rev-vdW-DF2 run on TaWMo2S8 [Cm, monoclinic], (100) biaxial strain, ε = -1.2% finished: DOS within ~0.4 eV of E_F = 0.289 states/eV per atom, strain energy = 4.700 meV atom⁻¹, average in-plane normal stress (+ tensile, − compressive) = -3.357 GPa
BEEF-vdW run on TaW2MoSe8 [Imm2, orthorhombic] (remark: doubtful: it includes the strain energy of another functional's geometry) finished: enthalpy of formation = -0.6 eV atom⁻¹
DFT (r2SCAN) run on Ga2Al2Te5Se [P1] finished: V/N = 31 Å3/atom
GW (G₀W₀@HSE06) run on Y2ScInN4 [C2, monoclinic] finished: calculated energy band gap = 1.8 eV
SevenNet-l3i5 (machine-learned potential) run on EuCuSH [P4/nmm, tetragonal] finished: wavenumber of the lowest-lying optical phonon at the Brillouin zone centre (negative if imaginary) = 60.25 cm⁻¹
MACE-MPA-0 (machine-learned potential) run on Ba2BiPO2Te3 [Cm, monoclinic] finished: wavenumber of the lowest-lying optical phonon at the Brillouin zone centre (negative if imaginary) = 19.32 cm⁻¹
DFT-PBEsol run on ordered Si0.5Sn0.5 [I-4, tetragonal], (001) biaxial strain, ε = -0.8% finished: V/N = 26 Å3/atom
HSE06+D3(BJ) run on C10H8Br2Cl2N2Pd [P-1, triclinic] finished: V/N = 14 Å3/atom; vs observed: volume = 14.00 Å³/atom (150 K, diffraction)
DFT-PBEsol run on Mg6PbO8 [Fm-3m, cubic] finished: enthalpy of formation = -2.3 eV atom⁻¹
r²SCAN+D3(BJ) run on CHBr3 [P63, hexagonal], P = 8 GPa finished: V/N = 18 Å3/atom
DFT (r2SCAN) run on MgYPd [P63/mmc, hexagonal] finished: D_calc = 5.629 g cm⁻³, average distance from each atom to its closest neighbor = 2.901 angstrom, length of lattice vector a = 5.079 angstrom, c = 5.801 angstrom, shortest interatomic distance involving Pd = 2.901 angstrom
rev-vdW-DF2 run on TiPt2S2Se4 [P3m1, trigonal] finished: enthalpy of formation = -0.7 eV atom⁻¹
SevenNet-l3i5 (machine-learned potential) run on Ru2MoCrN4 [P-6m2, hexagonal] finished: polycrystalline shear modulus in the Voigt-Reuss-Hill approximation = 89.90 GPa, Young's modulus (Voigt–Reuss–Hill average) = 250.8 GPa, c11 = 557.6 GPa, c12 = 360.4 GPa, c13 = 284.7 GPa, c33 = 607.4 GPa
hybrid DFT (HSE06) run on Ag2CuSiSe4 [I-42m, tetragonal] finished: calculated energy band gap = 0.0 eV
BEEF-vdW run on Au4Pb [I4/m, tetragonal] finished: DOS within ~0.2 eV of E_F = 0.327 states/eV per atom
hybrid DFT (HSE06) run on lithium niobate (LiNbO3) [P4mm, tetragonal] finished: calculated E_g (direct) = 4.205 eV; vs observed: LiNbO3 (R3c): smallest direct gap = 3.9 eV (single crystal, 298 K, direct transition)
DFT (LDA) run on Ca2GeS4 [P21/m, monoclinic] finished: orientationally averaged effective hole mass (harmonic average) = 0.654 mₑ
DFT (r2SCAN) run on SnGeSi2O8 [Pm, monoclinic] finished: m_e* = 0.36 mₑ
vdW-DF2 run on CrRhPtPd [P4mm, tetragonal] (remark: doubtful: it includes the strain energy of another functional's geometry) finished: enthalpy of formation = -0.1 eV atom⁻¹
PET-MAD-S 1.6 (machine-learned potential) run on LaCuIn [P63/mmc, hexagonal] finished: wavenumber of the lowest-lying optical phonon at the Brillouin zone centre (negative if imaginary) = -38.15 cm⁻¹
DFT-PBEsol run on Co3PtPd [R3m, rhombohedral], (11-20)-layered antiferromagnetic order finished: V/N = 12 Å3/atom
SevenNet-l3i5 (machine-learned potential) run on MoCoB2 [Pnma] finished: bulk modulus K = 303 GPa
MACE-MPA-0 (machine-learned potential) run on VAu6Zn [P4/mmm] finished: elastic-constant Debye temperature T_D = 163.1 K
mBJ run on K5AgO2Se [P4/mmm, tetragonal] finished: calculated E_g (direct) = 3.292 eV